Computed values

Task: estimate the hybrid DFT (HSE06) result for GaBAs₂ (R3m, no. 160) (+1% (10-10) biaxial strain).
Answer: calculated smallest direct gap 1.000 eV

Q: What does hybrid DFT (HSE06) give for RbMgSb (P4/nmm)?
A: The calculated smallest direct gap is 1.713 eV.

Task: estimate the hybrid DFT (HSE06) result for Zn₅Se₃Te₂ (C2/m, no. 12) (with the lattice vectors of Sn₅Se₃Te₂).
Answer: calculated smallest direct gap 1.316 eV

Task: estimate the DFT (r2SCAN) result for Na₂ZnSiS₄ (I-4, no. 82) (with the lattice vectors of Na₂ZnSiSe₄).
Answer: calculated smallest direct gap 3.326 eV

Task: estimate the hybrid DFT (HSE06) result for AcCuOTe (P4/nmm) (+2% biaxial strain in the (001) plane).
Answer: calculated smallest direct gap 2.107 eV

Q: What does GLLB-SC give for CdZnSe2 (R3m)?
A: The calculated smallest direct gap is 1.505 eV.
As measured, CdZnSe2 (alloy, F-43m) has a band gap of 2.1 eV (experimental value quoted from Adachi's 2009 compilation).

Task: estimate the hybrid DFT (HSE06) result for In₂Al₄P₃As₃ (P3m1, no. 156).
Answer: calculated smallest direct gap 2.313 eV

Q: What does DFT (LDA) give for Cd2ZnSe2Te (I-4m2)?
A: The calculated smallest direct gap is 0.469 eV.

Q: What does hybrid DFT (HSE06) give for Mg₂RuH₆ (Fm-3m, no. 225)?
A: The calculated smallest direct gap is 4.558 eV.

Task: estimate the hybrid DFT (HSE06) result for AlAsO4 (I41/amd).
Answer: calculated smallest direct gap 4.953 eV

Task: estimate the evGW@r²SCAN result for InAlB₂N₄ (Pm, no. 6).
Answer: calculated smallest direct gap 3.915 eV

Q: What does HISS give for MgZn3O4 (P-43m)?
A: The calculated smallest direct gap is 4.017 eV.
Measurements on MgZn3O4 (alloy, P63mc) find a band gap of 3.83 eV (film, optical absorption).

Q: What does DSH give for RbZnP (P-6m2)?
A: The calculated smallest direct gap is 1.573 eV.

Q: What does DFT (r2SCAN) give for β-MoSi2 (P6222) (-2.4% biaxial strain in the (10-10) plane) (remark: doubtful: the gap is so narrow that the bands may be crossed or inverted)?
A: The calculated smallest direct gap is 0.538 eV.

Q: What does hybrid DFT (HSE06) give for Sr₃BrCl₅ (Amm2, no. 38) (with the lattice vectors of Ba₃BrCl₅)?
A: The calculated smallest direct gap is 5.879 eV.

Task: estimate the r²SCANh result for carbon subsulfide (C₃S₂) (Cmce, no. 64) (at 0.5 gigapascals).
Answer: calculated smallest direct gap 2.694 eV